SrGeTeO6 [P312] by the study of doping limits (r2SCAN, against HSE06's band edges) → n-type doping limit below the conduction-band bottom 0.52 eV, p-type doping limit above the valence-band top 1.89 eV, lower doping limit 0.52 eV
boron subarsenide (B₆As) by QSGW with the vertex → band gap by QSGW with the vertex 3.61 eV, least direct gap by QSGW with the vertex 3.80 eV; vs experiment: band gap 3.47 eV (0 K, photoluminescence at 8-294 K); B6As (R-3m): smallest direct gap 3.46 eV (film, room-temperature spectroscopic ellipsometry)
orthorhombic Sc₄SiS₂(011) [Cmcm] by r2SCAN+rVV10 → work function 2.83 eV
monoclinic HfMoSb₄ [Cm] by HSE06+D3 → volume 21.4 Å³/atom
cubic BaNbO₃, face: (1 0 0), rich: Ba by r2SCAN meta-GGA → surface energy of the lowest termination of (100) at the Ba-rich limit 0.48 J/m²
tetragonal Ba₃GaO₅ [I4/mcm] by r2SCAN meta-GGA → density 6.02 g/cm³, energy above competing phases 57 meV/atom, cohesive energy 5.09 eV/atom, states at Fermi level 0.58 per eV per atom
monoclinic Ti₉SnO₂₀ [C2/m], neutral V_O defect, O-rich by r2SCAN meta-GGA → defect formation energy 4.18 eV
rhombohedral Sb₃Te₂ [R3̄m] by r2SCAN+rVV10 → net moment 0.00 μB/atom
tetragonal Cs₄SCl₂ [I4₁/amd], Ba_Cs defect by a hydrogen-like model (on r2SCAN+rVV10's band mass) (remark: a hydrogen-like estimate) → dopant donor level below the conduction-band bottom, by HSE06 0.14 eV, defect's deepest level by HSE06, from the nearer band edge 0.14 eV
orthorhombic HgCd₂Te₂S [Cmc2₁] by HSE06 hybrid DFT → computed least direct gap 1.18 eV, computed band gap with spin-orbit coupling 0.99 eV
cubic Ti₃Ga₂N [P4₁32] by r2SCAN meta-GGA → shear modulus 109 GPa, Young's modulus 269 GPa
monoclinic Pb₈Zr₅Ti₃O₂₄ [Pm], Tl_Pb defect by the study of a defect (r2SCAN, against HSE06's band edges) → defect's formation energy in mid-gap, under the growth that favours it -0.01 eV